DFT results

Crystal  Symmetry  Case  Theory  Average volume per atom [A^3/atom]  experiment
ordered Mg0.75Cd0.25O  Cm  -  MACE-MPA-0 (machine-learned potential)  12.5  -
LiBiSbCl  R3m  at 1 GPa  DFT-PBE  32.1  -
ordered CuBr0.75Cl0.25  Pm-3m  -  DFT-PBEsol  17.7  -
tetragonal germanium oxide  -  -  DFT-PBEsol  9.8  volume 9.22 Å³/atom (diffraction)
W2Mo2BP  P21  -  PET-MAD-S 1.6 (machine-learned potential)  14.0  -
HfZr2S6  P-3m1  ε_biax = -1.5% in the (0001) plane  PET-OMat-S+D3(BJ) (machine-learned potential)  18.1  -
BeAl  P-6m2  under an applied pressure of 8 GPa  CHGNet 0.3.0 (machine-learned potential)  11.7  -
Al5GaN6  P31m  -  DFT-PBEsol  10.6  -